At the DFT (PBEsol) level, a (0 1 0)-oriented surface of As4 Fe1 in C2/m, no. 12 (11.2 Å thick layer) shows a surface formation energy of 1.2 J/m^2.
According to HSE06 hybrid DFT, the (010) surface of Hf2IrPd in Cmcm (9.6 Å film) (remark: doubtful: it includes the strain energy of another functional's geometry) has a surface formation energy of 2.0 J/m^2.
At the PET-OMAD-S (machine-learned potential) level, a neutral Pd vacancy (V_Pd) in 1T-PdSe2 (27-atom cell, Se-rich growth conditions) (remark: doubtful: it includes the strain energy of another functional's geometry) shows an E_f of 1.6 eV.
At the OFR2 level, Al4AsSb3 in I-42m shows a cell volume per atom of 27 A^3/atom.
According to r²SCAN+rVV10, Cl substituting for B in Sc2Rh4Pt2B in I4/mmm (1 in 4) has a substitution energy of 4.7 eV.
At the vdW-DF3-opt2 level, Ca substituting for La in La2Cu2O5 in Pbam (1 in 8) shows a N(E) within ~0.4 eV of EF of 0.235 states/eV per atom.
According to HSE12s, Nb4 W3 in R-3m, no. 166 has a N(E) within ~0.4 eV of EF of 0.760 states/eV per atom.
At the HSE06 hybrid DFT level, neutral Ag on the Sc site (Ag_Sc) in Ag1 Ir1 Sc2 in Fm-3m, no. 225 (32-atom supercell, referenced to the pure elements) (remark: doubtful: it includes the strain energy of another functional's geometry) shows an E_f of 1.8 eV.
According to HSE06 hybrid DFT, a neutral F vacancy (V_F) in F6 Ga1 Nb1 in P312, no. 149 (24 atoms/cell) (remark: doubtful) has a calculated widest band gap in the vicinity of the Fermi level of 3.072 eV.
At the HSE06 hybrid DFT level, AgInSe2 in Pna21 shows a cell volume per atom of 28 A^3/atom. Experimentally, AgInSe2 (I-42d) has a volume of 27.00 Å³/atom (diffraction).
According to MGGAC, a (1 0 0)-oriented surface of C1 Ta2 Zr1 in Cmmm, no. 65 (4.8 Å thick layer) has a work function φ of 4.5 eV.
At the mTASK level, neutral Tl on the Bi site (Tl_Bi) in Bi1 Sc1 Se4 Tl2 in P2/m, no. 10 (32 atoms/cell) shows a calculated widest band gap in the vicinity of the Fermi level of 0.891 eV and a calculated occupied-unoccupied gap of 0.264 eV.